Calculated properties

ordered Cd$_{0.8}$Zn$_{0.2}$S$_{0.8}$Te$_{0.2}$ [R3m], (11-20)-oriented surface, 8.3 Å film / HISS+SOC / calculated smallest direct gap 2.478 eV
ordered MoSe$_{1.6}$Te$_{0.4}$ [Cm] / r2SCAN (remark: doubtful: the k-points may have missed a band edge, or a crossing of bands) / calculated smallest direct gap 1.484 eV
RbSbSr [P4/nmm] / TASK / calculated smallest direct gap 2.920 eV
Li2Ba2SbBi [P-6m2], (11-20) surface, 4.9 Å film / r2SCAN / calculated smallest direct gap 0.937 eV
GaCl [C2/m], sheet, 2 layers / rVV10 / calculated smallest direct gap 0.298 eV
AcSe$_2$Tl [R-3m], (11-20)-oriented surface, 6.8 Å film / HSE06 / calculated smallest direct gap 1.488 eV
InN$_3$ScY [Pmmn] / HSE06 / calculated smallest direct gap 2.308 eV
C$_4$Si$_3$Ti [Cm], (0 1 0)-oriented surface, 4.7 Å film / HSEsol / calculated smallest direct gap 0.833 eV
ordered Hf$_{0.5}$Ti$_{0.5}$S$_2$ [C2/m], isolated sheet, 3 layers / SCAN+rVV10 / calculated smallest direct gap 0.644 eV
GeMg$_2$Se$_4$ [I-42m], (1 0 1)-oriented surface, 5.2 Å film / PBEsol / calculated smallest direct gap 2.451 eV; vs experiment: bulk GeMg2Se4 (orthorhombic, Pnma): band gap = 2.02 eV (single crystal)
Sn2O3 [R-3] / optB86b-vdW / calculated smallest direct gap 2.634 eV
BaLaNO [Pca2$_1$], (1 0 0)-oriented surface, 3.7 Å film / r2SCAN / calculated smallest direct gap 1.081 eV
CdO, film, in (101) orientation,, about 10 Å thick, with Hg for the outermost Cd / HSE06 / calculated smallest direct gap 2.302 eV
ordered PbS$_{0.6}$Te$_{0.4}$ [R-3m] / SOGGA / calculated smallest direct gap 0.419 eV
ordered NiSe$_{1.5}$S$_{0.5}$ [C2/m], isolated sheet, 1 layer / HSE06+D3(BJ) / calculated smallest direct gap 0.556 eV
MgTe$_3$Zn$_2$ [Cc], (0 1 0)-oriented surface, 6.6 Å film / optPBE-vdW / calculated smallest direct gap 1.910 eV
InGa4AsSb4 [Imm2], (100) surface, 8.7 Å film / r2SCAN / calculated smallest direct gap 0.963 eV
MgO$_4$Sn$_3$ [C2/m] / r²SCAN+D3(BJ) / calculated smallest direct gap 1.341 eV
AsAuO$_4$ [I-4], (1 0 0)-oriented surface, 9.0 Å film / r2SCAN / calculated smallest direct gap 2.030 eV
Li3ClI2 [Imm2], (100) surface, 4.3 Å film / HSE12s / calculated smallest direct gap 5.852 eV
BeCs$_4$P$_2$ [R-3m], (10-10)-oriented surface, 8.6 Å film / HISS+SOC / calculated smallest direct gap 0.712 eV
PbS [P6$_3$/mmc], (11-20)-oriented surface, 8.1 Å film / HSE06 / calculated smallest direct gap 1.694 eV; vs experiment: bulk PbS (rocksalt, Fm-3m): smallest direct gap = 0.41 eV (300 K, direct)
O$_2$Sr [Cmcm], (1 0 0)-oriented surface, 5.2 Å film / GW (G0W0@r²SCAN) (remark: doubtful) / calculated smallest direct gap 5.499 eV
HHfITe [R3m], isolated sheet, 1 layer / TASK / calculated smallest direct gap 2.623 eV
ZrP2O6F2 [P-3m1] / r²SCAN-L / calculated smallest direct gap 4.433 eV
delafossite ScCuO2 [R-3m] / vdW-DF3-opt2 / calculated smallest direct gap 2.261 eV; vs experiment: optical gap = 3.88 eV (3-layer polytype, powder, UV-vis absorption spectra)
B$_2$GaP$_3$ [Imm2], (1 0 0)-oriented surface, 10.1 Å film / HISS / calculated smallest direct gap 2.116 eV
Ag$_2$Ba$_2$Se$_5$Th [C2/m], (1 0 0)-oriented surface, 12.7 Å film / HSE03 / calculated smallest direct gap 1.831 eV
MgZrN2 [I41/amd], (101) surface, 4.0 Å film / r2SCAN / calculated smallest direct gap 2.133 eV
MgSnSi2O6 [R3], sheet, 2 layers / HSE06+D3 / calculated smallest direct gap 3.742 eV
ordered In$_{0.6}$Al$_{0.4}$P$_{0.6}$As$_{0.4}$ [Imm2], (1 0 0)-oriented surface, 8.2 Å film / PBEsol / calculated smallest direct gap 1.186 eV
CScSeY [P6$_3$mc], (11-20)-oriented surface, 7.2 Å film / HSE06 / calculated smallest direct gap 1.872 eV